First-principles data

Q: What does LDA give for trigonal CsK2ScP2O8 [P-3m1]?
A: The volume is 13.9 Å³/atom.
As measured, it has a volume of 14.72 Å³/atom (293 K, diffraction).